{"formula": "Cs2Pt", "sg": "P-3m1", "xc": "HSE06+D3", "E_form [eV per atom]": 0.1}
{"formula": "LiZrAlSi₂", "sg": "P3m1, #156", "xc": "r2SCAN", "E_form [eV per atom]": -0.3}
{"formula": "RbBiS₂", "sg": "R3̄m, #166", "xc": "r2SCAN+rVV10", "E_form [eV per atom]": -0.9}
{"formula": "Li₂BC", "sg": "P6̄m2, #187", "xc": "r2SCAN", "E_form [eV per atom]": -0.3}
{"formula": "BaScO₂(OH)", "sg": "Pm, #6", "xc": "r2SCAN", "E_form [eV per atom]": -2.8}
{"formula": "ZrV₂H₃", "sg": "P4/nmm, #129", "xc": "r2SCAN", "E_form [eV per atom]": -0.4}
{"formula": "rocksalt AgCl", "sg": "Fm3̄m, #225", "xc": "r2SCAN+rVV10", "E_form [eV per atom]": -0.7, "experiment": "formation enthalpy -30.4 kcal/mol, or -0.659 eV/atom (298 K)"}
{"formula": "AgReO₄", "sg": "P3₁21, #152", "xc": "r2SCAN", "E_form [eV per atom]": -1.4, "experiment": "AgReO4 (I41/a): formation enthalpy -736.4 kJ/mol"}
{"formula": "RbNa3HF3", "sg": "Pm-3m", "xc": "r2SCAN+rVV10", "E_form [eV per atom]": -2.1}
{"formula": "BaHf₂N₃", "sg": "I4/mmm, #139", "xc": "PBEsol", "E_form [eV per atom]": -1.5}
{"formula": "TlBiTe₂", "sg": "R3̄m, #166", "xc": "r2SCAN+rVV10", "E_form [eV per atom]": -0.3}
{"formula": "Na2ZnS2", "sg": "Ibam", "xc": "r2SCAN+rVV10", "E_form [eV per atom]": -1.2}
{"formula": "MoTe₃SeI", "sg": "P1̄, #2", "xc": "rev-vdW-DF2", "E_form [eV per atom]": -0.2}
{"formula": "rhombohedral Bi₂Se₃", "xc": "PBEsol", "E_form [eV per atom]": -0.4, "experiment": "formation enthalpy -145.5 kJ/mol, or -0.3016 eV/atom (298.15 K)"}
{"formula": "SbAsTe₃", "sg": "P3m1, #156", "xc": "optB86b-vdW", "E_form [eV per atom]": 0.0}
{"formula": "YAl2SbSe6", "sg": "Pm", "xc": "r2SCAN+rVV10", "E_form [eV per atom]": -1.1}
{"formula": "HfBCl", "sg": "P-3m1", "xc": "r2SCAN", "E_form [eV per atom]": -1.4}
{"formula": "CaPd₂In", "sg": "Fm3̄m, #225", "xc": "r2SCAN", "E_form [eV per atom]": -0.7}
{"formula": "monoclinic Bi₂O₃", "xc": "r2SCAN+rVV10", "E_form [eV per atom]": -1.3, "experiment": "formation enthalpy -577 kJ/mol (298 K)"}
{"formula": "Ra3Ba3Sb2N2", "sg": "P-6m2", "xc": "r2SCAN+rVV10", "E_form [eV per atom]": -1.0}
{"formula": "Ba₂SiAs₄", "sg": "I4̄2d, #122", "xc": "r2SCAN", "E_form [eV per atom]": -0.9}
{"formula": "grossite CaAl₄O₇", "xc": "r2SCAN+rVV10", "E_form [eV per atom]": -3.3, "experiment": "formation enthalpy -4026 kJ/mol, or -3.477 eV/atom (298 K, Barin's thermochemical tables)"}
{"formula": "KNaRhH5", "sg": "Pmmm", "xc": "r2SCAN", "E_form [eV per atom]": -0.3}
{"formula": "Li₃Tl₇", "sg": "P6₃mc, #186", "xc": "r2SCAN", "E_form [eV per atom]": -0.1}